| compound | space group | system | method | remark | result | measured |
|---|---|---|---|---|---|---|
| LiTa₃O₈ | C2/c | (1 1 0) surface plane | r2SCAN meta-GGA | - | surface energy γ 1.01 J/m² | - |
| Hg₂ZnTe₃ | Cc | (1 0 1) surface plane | r2SCAN+rVV10 | - | surface energy γ 0.31 J/m² | - |
| Ca₂Zr₃O₈ | C2/m | (3 1 1̄) surface plane | r2SCAN meta-GGA | - | surface energy γ 0.91 J/m² | - |
| ZnO2 | Pa-3 | (100) surface | r2SCAN meta-GGA | - | surface energy γ 0.80 J/m² | - |
| La₃RhIr | C2/m | (1 0 1) surface plane | r2SCAN meta-GGA | perhaps lowered by a distortion | surface energy γ 0.79 J/m² | - |
| CuIn3Sb2Te2 | P-4m2 | - | HSE06 hybrid DFT | - | HSE06 hole complexity factor 0.9; smallest principal hole effective mass (HSE06) 0.38 m_e; largest eigenvalue of the HSE06 hole effective mass tensor 0.42 m_e; minimum same-k energy spacing between the topmost valence band and the next near the valence band maximum in HSE06 0.04 eV; assured HSE06 complexity factor for holes 0.9; assured hole DOS mass mdh calculated with the HSE06 hybrid functional 0.37 m_e | - |
| Li16Mn7HfTe8O48 | R3 | - | r2SCAN+U | - | magnetic moment 0.26 μB/atom | - |
| In₃AlAs₄ | P4̄3m | Pt dopant on an In site | r2SCAN+rVV10, against HSE06's band edges | - | donor energy level below the bottom of the conduction band 0.67 eV; defect acceptor level above the valence band edge 0.65 eV; depth of the defect's deepest level from the nearer band edge 0.38 eV; defect emission peak energy 0.47 eV; classical carrier capture barrier ΔEb 0.30 eV | - |
| Cd2P2Se6 | R-3 | - | HSE06+D3 | - | calculated energy gap 2.29 eV | band gap = 2.28 eV (rhombohedral) |
| orthorhombic CaNbO₃ | - | neutral O-site vacancy | r2SCAN meta-GGA | - | M_tot(with vacancy) − M_tot(pristine) 2.16 μ_B | - |
| Sr₂Bi₂S₅ | P3̄m1 | carriers: electrons | HSE06 with spin-orbit coupling where it matters | - | conduction-band effective mass 0.61 m_e | - |
| Sc2Rh5ZnB2 | P4/mbm | - | r2SCAN meta-GGA | - | magnetic moment 0.00 μB/atom | - |
| La2O2(O2) | C2/m | - | r2SCAN+rVV10 | - | Wulff shape elongation 1.11; particle flatness (Wulff model) 1.01; Wulff area fraction of the main facet family 55 %; surface energy weighted by Wulff facet area fractions 0.95 J/m²; nanoparticle formation energy (size 5 nm) -3.069 eV per atom; ECS sphericity 0.862 | - |
| Zn₂₄Ga₂₄PO₂₄N₂₃ | Cm | - | HSE06 hybrid DFT | - | calculated energy gap 1.41 eV | - |
| Ta3SiTe6 | Pnma | - | r2SCAN+rVV10 | - | mean atomic volume 26.0 A^3/atom | - |
| NbGe | P2₁3 | (2 0 1) surface plane | r2SCAN meta-GGA | - | surface energy γ 1.84 J/m² | - |
| Al6C3N2 | R-3m | - | HSE06 hybrid DFT | - | mean atomic volume 11.2 A^3/atom | volume = 11.08 Å³/atom (diffraction) |
| NiPdSi2 | P21/m | interstitial N | r2SCAN meta-GGA | - | binding energy (BE) of one additional N atom -0.86 eV; excess volume of the cell with one added N atom over the pristine cell 9.1 Å^3; net cell magnetic moment change ΔM for one added N atom 0.00 μ_B | - |
| Sc₂SnO₅ | Cmcm | - | r2SCAN meta-GGA | - | bulk modulus K 167 GPa | - |
| Lu₂Ir₃Si | R3̄m | - | r2SCAN meta-GGA | - | formation energy per atom -1.05 eV per atom | - |
| LaNi4O(AsO3)(AsO4)2 | P1 | - | r2SCAN meta-GGA | - | D_calc 5.37 g/cc; E_hull (compound itself excluded from the hull) 150 meV atom⁻¹; cohesive energy per atom 4.78 eV per atom | - |
| TiAu₄ | I4/m | - | r2SCAN meta-GGA | - | maximum local magnetic moment 0.59 μ_B; magnetisation μ0M 0.00 T; absolute spin polarisation at the Fermi level 0.00 %; ferromagnetic stabilization energy relative to the lowest competing magnetic order -16 meV per magnetic atom | - |
| KTbSe₄ | P4/nbm | (0 0 1) surface plane | HSE06, as a correction to r2SCAN+rVV10 | 4f levels left out | ionization energy I from DFT-HSE06 1.55 eV; electron affinity χ calculated with HSE06 0.32 eV | - |
| HoRhSn | P6̄2m | (101̄1) surface plane | r2SCAN meta-GGA | - | surface energy γ 1.35 J/m² | - |